Simulation summary

According to HSE06, Ba2TiSe4 in P21/m has a calculated smallest direct band-gap energy E_g,dir of 2.73 eV and a calculated E_g^SOC of 2.68 eV. According to r²SCAN+rVV10, K2PaCl6 in C2/m has a b-axis electron effective mass of 11 m_e, an effective electron mass at 3° to the ab-plane normal of 14 m_e and an electron effective mass at 3° from the a axis of 19 m_e. At the r2SCAN level, CaV2O6 in P-31m shows a shear modulus μ of 46.6 GPa, a modulus of elasticity in tension of 124 GPa, a Poisson's coefficient ν of 0.33, a crystal density of 3.75 g/cm3, a K of 111 GPa and a universal anisotropy index (5G_V/G_R + K_V/K_R − 6) of 2.3. Experiment gives CaV2O6 (C2/m) a bulk modulus of 49.1 GPa (powder, high-pressure synchrotron X-ray diffraction). At the r2SCAN level, NdPdCd2 in Cmcm shows a CIELAB lightness of 80, an a* value of -3, a b* value of 0.00 and a C* value in CIELAB color space of 3. According to r2SCAN, Fr6BaF8 in Fm-3m has an electron band mass of 0.46 m_e. According to r2SCAN, Ba3Ge5 in Cmcm has an average Bader charge of Ba of 1.21 e and an average Bader charge of Ge of -0.72 e. At the r2SCAN level, LaCu2In in Fm-3m shows a Re(ε) at 633 nm of -12 and an optical dielectric constant (imaginary part, 633 nm) of 21. At the r2SCAN level, ScTaAl2 in P4/mmm shows an orbital-resolved DOS at E_F for Sc 3d (eV⁻¹ per Sc atom) of 0.68, an orbital-resolved DOS at E_F for Ta 5d (eV⁻¹ per Ta atom) of 0.43 and an orbital-resolved DOS at E_F for Al 3p (eV⁻¹ per Al atom) of 0.12. According to r2SCAN, Ca2Mn3CuGe4 in P-4m2 has a N(E_F) of 0.25 per eV per atom. According to r2SCAN, LaSiAs3 in Pna21 has a La 5d electron count per atom (filled states) of 1.9, a band center ε_5d − E_VBM of occupied La states of -2.60 eV, a La 4f electron count per atom (filled states) of 0.2, a band center ε_4f − E_VBM of occupied La states of -1.41 eV, a Si 3p electron count per atom (filled states) of 2.4 and an As 4s electron count per atom (filled states) of 1.6. At the r2SCAN level, SrZnCmRuO6 in Pc shows an energy above the hull (EAH) of 8 meV per atom, an E_coh per atom of 5.36 eV atom⁻¹, a crystal density of 8.14 g/cm3, a net magnetic moment of 0.00 μB per formula unit and a formation energy with SOC of -2.312 eV atom⁻¹. At the HSE06 level, SrZnAsF in P4/nmm shows a calculated band gap of 1.51 eV. According to r2SCAN, Sc6Sb3TeSe2 in C2/m has a volume-normalised absorption cross-section of a small spherical particle in water over 400–700 nm of 14 μm²/μm³ and a volume-normalised absorption cross-section of a small spherical particle in water over 700–1350 nm of 11 μm²/μm³. According to r²SCAN+rVV10, C10H16I2N4S2Zn in P-1 has a N 2p electron count per atom (filled states) of 3.4, a band center ε_2p − E_VBM of occupied N states of -5.42 eV, a H 1s electron count per atom (filled states) of 0.7, a band center ε_1s − E_VBM of occupied H states of -6.00 eV, a Zn 3d electron count per atom (filled states) of 10 and a band center ε_3d − E_VBM of occupied Zn states of -5.53 eV. At the r2SCAN level, Na2MgNpSe4 in P2/m shows a Np 6d electron count per atom (filled states) of 2.3, a Np 5f electron count per atom (filled states) of 4.0, a band center ε_5f − E_VBM of occupied Np states of -0.77 eV, a Se 4p electron count per atom (filled states) of 4.9 and a band center ε_4p − E_VBM of occupied Se states of -1.76 eV. At the r²SCAN+U level, PbFe2(P2O7)2 in P-1 shows an elastic tensor component C24 of 12.7 GPa, an elastic tensor component C25 of -22.1 GPa, an elastic tensor component C26 of 4.1 GPa, an elastic tensor component C34 of -12.0 GPa, an elastic tensor component C35 of -7.1 GPa and an elastic tensor component C36 of 17.5 GPa. At the r2SCAN level, CsHg in P-1 shows an elastic tensor component C11 of 10.9 GPa, an elastic tensor component C12 of 4.7 GPa, an elastic tensor component C13 of 5.6 GPa, an elastic tensor component C22 of 11.0 GPa, an elastic tensor component C23 of 5.7 GPa and an elastic tensor component C33 of 13.2 GPa. At the r2SCAN level, TiMo2C2 in C2/c shows an unscreened Drude plasma frequency ħω_p of 3.75 eV, a lowest of the three principal unscreened plasma energies of 3.39 eV, an absorptance averaged over the solar spectrum in the opaque limit of 42 %, a T_vis of a 10 nm film of 20 % and a ⟨ε_2^inter⟩ (800–2500 nm) of 42. At the r2SCAN level, Sc2ZrAl in P4/mmm shows a bulk modulus B of 78 GPa. According to r2SCAN, MgAgInSn in Cm has an ε″ (interband, 0.5 eV) of 49, an ε″ (interband, 0.75 eV) of 68, an ε″ (interband, 1 eV) of 41, an ε″ (interband, 1.25 eV) of 31, an ε″ (interband, 1.5 eV) of 33 and an ε″ (interband, 2 eV) of 33. According to r²SCAN+U+rVV10, Cs2RbVCl6 in Fm-3m has an average volume per atom of 31.8 A^3/atom. At the r²SCAN+U level, Ba3FeO5 in Pnma shows a bulk modulus B of 66 GPa. At the r2SCAN level, NbRuPt in Cmcm shows an average Bader volume of Nb of 12.6 Å3, an average Bader volume of Ru of 15.2 Å3 and an average Bader volume of Pt of 18.7 Å3. At the r2SCAN level, SrMg9Ir2 in I41/amd shows an elastic tensor component C11 of 95.6 GPa, an elastic tensor component C12 of 43.2 GPa, an elastic tensor component C13 of 25.6 GPa, an elastic tensor component C33 of 94.4 GPa, an elastic tensor component C44 of 26.8 GPa and an elastic tensor component C66 of 28.5 GPa. At the r2SCAN level, HfZr3As2P2 in P3m1 shows an average volume per atom of 19.3 A^3/atom. According to r2SCAN, NiPt3Si4 in P21/m has an elastic tensor component C11 of 296 GPa, an elastic tensor component C12 of 146 GPa, an elastic tensor component C13 of 129 GPa, an elastic tensor component C22 of 264 GPa, an elastic tensor component C23 of 151 GPa and an elastic tensor component C33 of 293 GPa. According to r2SCAN, V2W5Mo in Pbam has an average Bader charge of V of 0.83 e, an average Bader charge of W of -0.30 e and an average Bader charge of Mo of -0.16 e. At the r2SCAN level, Ta5V in Cmmm shows a minimum tantalum–vanadium bond distance d_min of 2.78 angstrom and a minimum Ta–Ta interatomic distance of 2.82 angstrom. At the r²SCAN+U level, Cu2Cl3 in Cc shows an E_form of -0.69 eV atom⁻¹. At the r2SCAN level, SrCuAsSe3 in P21/m shows a principal EFG component V_zz at the Sr site of -3.13 ×10²¹ V/m², a strontium electric field gradient (EFG) asymmetry parameter of 0.93, a modulus of the strontium nuclear quadrupole coupling e²Qq/h of 23.1 MHz, a highest zero-field quadrupole resonance frequency of the Sr nuclei of 3.56 MHz, a principal EFG component V_zz at the Cu site of 2.13 ×10²¹ V/m² and a copper electric field gradient (EFG) asymmetry parameter of 0.18. According to r2SCAN, the Mössbauer hyperfine parameters of 121Sb in Au2SbAs in R-3m has an isomer shift at Sb nuclei (InSb standard) of -2.45 mm/s, an eQV_zz(Sb) of -0.08 mm/s, a principal EFG component V_zz at the Sb site of 0.182 ×10²¹ V/m² and an antimony electric field gradient (EFG) asymmetry parameter of 0.34. At the r²SCAN+rVV10 level, K2Cu2UTe4 in C2/m shows a magnetic moment of 0.00 μB/atom.